Relaxed structures from a DFT study of HfS2 (P-3m1) with V on 4.17% of the Hf sites (6.2×10²⁰ cm⁻³); bulk layered crystal, periodic array of neutral dopants, at the undoped r2SCAN+rVV10 lattice

They can include metastable forms, forms that only their symmetry keeps from distorting, and reference structures, such as a clean host or a free molecule. Many lattices were held, and may come from another functional.

A doped cell (23 Hf, 48 S and 1 V atoms, net moment 1 μB), relaxed in r2SCAN+rVV10 on the undoped crystal's lattice:
72
Lattice="0 0 11.7602 0 12.5762 0 -10.8913 -6.2881 0" pbc="T T T"
Hf -3.592 0.007 0.003
Hf -9.084 3.181 0.02
Hf -0.002 6.291 0
Hf -1.807 9.467 0.026
S -10.885 -4.315 1.373
S -7.272 -4.194 1.424
S -9.081 -1.066 1.419
S -5.44 -1.041 1.427
S -1.734 -0.997 1.399
S -10.889 2.103 1.437
S -7.268 2.11 1.433
S -3.621 2.1 1.429
S -5.454 5.245 1.423
S -1.811 5.217 1.419
S -9.152 5.296 1.405
S -3.629 8.392 1.434
S -7.26 -2.097 4.445
S -9.077 1.048 4.447
S -5.446 1.047 4.446
S -1.815 1.045 4.444
S -7.264 4.191 4.445
S -3.632 4.191 4.445
S -0.001 4.19 4.441
S -9.077 7.333 4.443
S -5.447 7.335 4.445
S -1.815 7.336 4.447
S -3.629 10.48 4.445
S -0.001 10.478 4.448
Hf -9.077 -3.146 5.875
Hf -5.446 -3.145 5.878
Hf -7.261 -0.001 5.878
Hf -3.631 -0.001 5.879
Hf -0.001 -0.001 5.878
Hf -9.077 3.143 5.88
Hf -5.446 3.143 5.878
Hf -1.816 3.142 5.876
Hf -7.262 6.287 5.878
Hf -3.631 6.287 5.878
Hf -0.001 6.287 5.878
Hf -1.816 9.431 5.881
S -7.264 -4.194 7.311
S -9.077 -1.05 7.31
S -5.446 -1.05 7.311
S -1.815 -1.048 7.314
S -7.261 2.095 7.312
S -3.629 2.094 7.311
S -0.001 2.096 7.308
S -9.077 5.241 7.313
S -5.447 5.239 7.311
S -1.816 5.238 7.31
S -3.632 8.383 7.312
S 0 8.383 7.315
S -7.265 -2.099 10.324
S -5.438 1.046 10.333
S -9.083 1.077 10.338
S -7.271 4.192 10.327
S -3.623 4.184 10.323
S -0.002 4.19 10.321
S -5.452 7.336 10.33
S -1.812 7.36 10.339
S -3.618 10.486 10.334
S -9.154 -5.286 10.358
S -1.74 0.997 10.351
S -0.006 10.606 10.383
Hf -9.09 -3.174 11.737
Hf -1.805 3.107 11.736
Hf -5.447 -3.141 11.758
Hf -7.261 0.002 11.758
Hf -5.445 3.146 11.757
V -10.884 6.283 11.754
Hf -7.296 6.287 11.753
Hf -3.63 6.289 11.758
